First-principles data

CrMnO4 (Cmmm) (+2.4% uniaxial strain along [001]) was studied in MACE-MPA-0 (machine-learned potential), where its strain energy equals 6.033 meV/atom and its uniaxial stress (tension positive) equals 8.118 GPa.
rock-salt SnS was studied in LAK, where its mean atomic volume equals 26 Å^3/atom. As measured, SnS (Fm-3m) has a volume of 24.39 Å³/atom (diffraction).